Simulation summary

formula; symmetry; case; theory; remark; result; experimental value
PdLaGe; #194; -; DFT-r2SCAN; -; energy of formation -0.99 eV/atom; -
zinc diphosphide (ZnP2); #44; -; DFT-r2SCAN; -; volume 18.9 Å³/atom; ZnP2 (P41212): volume 19.99 Å³/atom (diffraction)
alpha-Sn3Co; -; -; DFT (LDA); -; bulk modulus 94 GPa; -
LiTeBr4 (-111) surface; #2; -; r2SCAN+rVV10; -; surface energy 0.13 J/m2; -
mercuric peroxide (HgO2); #12; (001) slab; DFT-r2SCAN; -; surface energy 0.41 J/m2; -
neodymium orthotantalate (NdTaO4); #15; (010) slab; band alignment (HSE06, as a correction to r2SCAN+rVV10); 4f levels left out; "limiting barrier from rutile TiO2 by HSE06 -0.16 eV; barrier for holes from rutile TiO2 by HSE06 -0.16 eV; barrier for electrons from rutile TiO2 by HSE06 at the most stable face 2.45 eV"; -
NaCl-type strontium monoxide (100) surface; -; -; HSE06, as a correction to r2SCAN+rVV10; -; "ionisation energy by HSE06 at the most stable face 4.54 eV; electron affinity by HSE06 -0.25 eV"; SrO (Fm-3m): electron affinity 1 eV
Hf24GaGe15; Imm2; -; DFT-r2SCAN; -; "density 12.05 g/cm³; energy above competing phases 3 meV/atom; cohesive energy 6.09 eV/atom; states at Fermi level 0.64 per eV per atom"; -
CdSrO2; #62; -; DFT-r2SCAN; -; energy of formation -2.13 eV/atom; -
Y2AlGe3; Pnma; (100) surface; DFT-r2SCAN; -; work function 4.12 eV; -
Zr5Si4 (100) surface; #92; -; DFT-r2SCAN; -; work function 3.96 eV; -
β-diarsenic tritelluride; #166; -; rev-vdW-DF2; -; "mean surface energy of the equilibrium shape 0.30 J/m²; share of the equilibrium shape on its main form of face 32 %; flatness of the equilibrium shape 1.7; elongation of the equilibrium shape 1; sphericity of the equilibrium shape 0.90; formation energy of a 5 nm particle 0.065 eV per atom"; -
Ni4Ti3Mg; #166; -; DFT-r2SCAN; -; volume 13.5 Å³/atom; -
NbInO3 (0001) surface; #148; -; the study of adsorption in HSE06 (starting from r2SCAN's structures); -; adsorption energy of OH by HSE06 1.35 eV; -
Cr3CN (011) surface; #63; -; DFT-r2SCAN; -; surface energy 1.68 J/m2; -
TiHfN2; #166; isolated Zn impurity; DFT-r2SCAN; -; "heat of solution of Zn on Hf's site 1.20 eV; heat of solution of Zn on Hf's site at saturation 1.20 eV; change of volume by one atom of Zn on Hf's site -2.7 Å³"; -
Hf5Al3C; P63/mcm; neutral Al vacancy, Al-rich; DFT-r2SCAN; -; defect formation energy 2.69 eV; -
Rh2Sr3Sb2 (210) surface; #57; -; r2SCAN+rVV10; -; surface energy 0.99 J/m2; -
Ga2Pd6Gd3; #229; -; DFT-r2SCAN; -; volume 19.2 Å³/atom; -
ZrMoMn; Cmcm; (112) surface; DFT-r2SCAN; -; work function 3.66 eV; -
Hf4ZnN2; P63/mmc; -; DFT-r2SCAN; -; volume 15.5 Å³/atom; -
AgCu4Zr (100) surface; #216; slab: large; RPBE; -; "adsorption energy of Cl by RPBE -1.43 eV; adsorption energy of OH by RPBE -0.88 eV; adsorption energy of Cl less that of OH by RPBE -0.554 eV"; -
orthorhombic indium(II) sulfide; -; -; HSEsol; -; calculated band gap 2.04 eV; band gap 1.9 eV (orthorhombic)
Zr2CoGe2; C2/m; (001) surface, slab: large; RPBE; -; adsorption energy of CO by RPBE -1.842 eV; -
CaSiP2; #92; -; DFT-HSE06; -; calculated band gap 1.72 eV; -
GaPd2Ca2; #15; -; DFT-r2SCAN; -; energy of formation -0.80 eV/atom; -
V4SrO9; #85; -; r2SCAN+rVV10; -; volume 12.7 Å³/atom; volume 13.19 Å³/atom (diffraction)
SnInO2 (10-11) surface; #166; -; DFT-r2SCAN; -; work function 4.41 eV; -
rock-salt gadolinium(II) oxide (311) surface; -; -; DFT-r2SCAN; -; surface energy 1.01 J/m2; -
Hf3SiC2; P63/mmc; (0001) surface; DFT-r2SCAN; -; surface energy 2.45 J/m2; -
CuAg2SbS4; #82; -; DFT-HSE06; -; net moment 0.00 μB/atom; -
GaCd2CuSe4; #82; -; DFT-HSE06; -; calculated band gap 1.27 eV; -